Simulation summary

* LiZnPS₄ in I4̄: DFT-PBE (remark: without LO-TO splitting) top zone-centre optical mode 527 1/cm
* SnPtS2Se2 in P-3m1: rev-vdW-DF2 (remark: without LO-TO splitting) top zone-centre optical mode 312 1/cm
* Sb₆Al₂N₇P in Cm: PET-OMat-S (machine-learned potential) (remark: without LO-TO splitting) top zone-centre optical mode 699 1/cm
* Cd₅Zn₃SSe₇ in R3m: Stillinger-Weber (force field) (remark: without LO-TO splitting) top zone-centre optical mode 367 1/cm
* KPbCl₃ in Pm3̄m: DFT-PBEsol (remark: without LO-TO splitting) top zone-centre optical mode 145 1/cm
* C15 MgZn₂: DFT (r2SCAN) (remark: without LO-TO splitting) top zone-centre optical mode 277 1/cm
* HfSi2O6 in C222, on the lattice of TiSi2O6: DFT-PBEsol (remark: without LO-TO splitting) top zone-centre optical mode 1239 1/cm
* SiC₇ in P4̄3m: DFT-PBEsol (remark: without LO-TO splitting) top zone-centre optical mode 1221 1/cm
* WMoS2Se2 in P3m1: GFN1-xTB (tight binding) (remark: without LO-TO splitting) top zone-centre optical mode 419 1/cm
* TaOSe in Cmmm: MACE-MPA-0 (machine-learned potential) (remark: without LO-TO splitting) top zone-centre optical mode 543 1/cm
* MgSiN₂ in R3m: DFT (r2SCAN) (remark: without LO-TO splitting) top zone-centre optical mode 1064 1/cm [lab value: MgSiN2 (wurtzite-derived orthorhombic, Pna21): highest zone-centre phonon = 1026 cm⁻¹ (powder, Raman)]
* 3C-SiC, -3% biaxial strain in the (001) plane, other dimensions held: DFT-PBE (remark: without LO-TO splitting) top zone-centre optical mode 835 1/cm [lab value: unstrained SiC (3C (zinc blende), F-43m): highest zone-centre phonon = 797.5 cm⁻¹ (292 K, FTIR reflectance)]